Computed values

Sr$_2$SeF$_2$ (I4/mmm, no. 139) / HLE17 / theoretical lowest direct band-gap energy E$_{dir}$: 3.926 eV
RhIr7 (Fm-3m) / HSE / lowest zone-center optical phonon frequency (negative if imaginary): 114.1 cm⁻¹
Sn$_3$O$_4$ (P2$_1$/c, no. 14) / r2SCAN+rVV10 / unit-cell parameter a: 8.144 Å / lattice constant b: 4.844 Å / c: 5.751 Å / crystal density: 6.173 g/cm³ / average nearest-neighbour interatomic distance: 2.066 Å / β (conventional cell): 94.86 degrees
AuInSn2 (P4/mmm) / GGA-PBEsol / cell volume per atom: 24 Å³/atom
In$_5$PAsSb$_3$ (Imm2, no. 44), 1 GPa / SCAN / cell volume per atom: 31 Å³/atom
MoHfCN (P31m, no. 157) / HSE / theoretical band gap: 0.0 eV
ZnO$_2$ (Pa$\bar{3}$, no. 205), ε$_{biax}$ = -3% in the (001) plane / HSE / theoretical band gap: 4.4 eV [experiment: ZnO2 (Pa-3): band gap = 4.6 eV (nanostructure, optical absorption)]
Al$_3$NiW$_2$ (R$\bar{3}$m, no. 166), uniaxial ε_[0001] = -4.5%, ε$_⊥$ = 0 / DFT-LDA / D(E) averaged from about 0.2 eV below to about 0.2 eV above E$_F$: 0.383 states/eV per atom